Task: estimate the DFT (r2SCAN) result for Ca3DyS4 (Pmmm) (remark: 4f levels left out).
Answer: theoretical band gap Eg 0.00 eV

Task: estimate the hybrid DFT (HSE06) result for RbLiO (Cmce, #64).
Answer: theoretical band gap Eg 4.08 eV

Task: estimate the hybrid DFT (HSE06) result for CaHgTe2 (C2/m, #12).
Answer: theoretical band gap Eg 1.79 eV

Q: What does hybrid DFT (HSE06) give for Ba3In3Ge2TaO14 (P321, #150)?
A: The theoretical band gap Eg is 4.48 eV.

Task: estimate the hybrid DFT (HSE06) result for SnTeO4F2 (P2/c, #13).
Answer: theoretical band gap Eg 3.25 eV

Task: estimate the DFT (r2SCAN) result for SnGeO4 (P2/c, #13).
Answer: theoretical band gap Eg 2.36 eV

Q: What does hybrid DFT (HSE06) give for Ca2ZnGeO5 (Pnma, #62)?
A: The theoretical band gap Eg is 3.50 eV.

Q: What does hybrid DFT (HSE06) give for Ag23Hg(AsO4)7(SO4) (P1, #1) (no spin)?
A: The theoretical band gap Eg is 1.48 eV.

Q: What does hybrid DFT (HSE06) give for NaBiO3 (P-31c, #163)?
A: The theoretical band gap Eg is 2.78 eV.
In the lab, NaBiO3 (R-3) shows a band gap of 2.6 eV.

Task: estimate the GW (G0W0 from r2SCAN) result for In2AlAs3 (Cmc21, #36) (start: r²SCAN).
Answer: theoretical band gap Eg 1.39 eV

Q: What does hybrid DFT (HSE06) give for Nd2GaIrO6 (P21/c, #14) (remark: 4f levels left out)?
A: The theoretical band gap Eg is 3.24 eV.

Q: What does hybrid DFT (HSE06) give for TiOI2 (Cmc21, #36)?
A: The theoretical band gap Eg is 2.82 eV.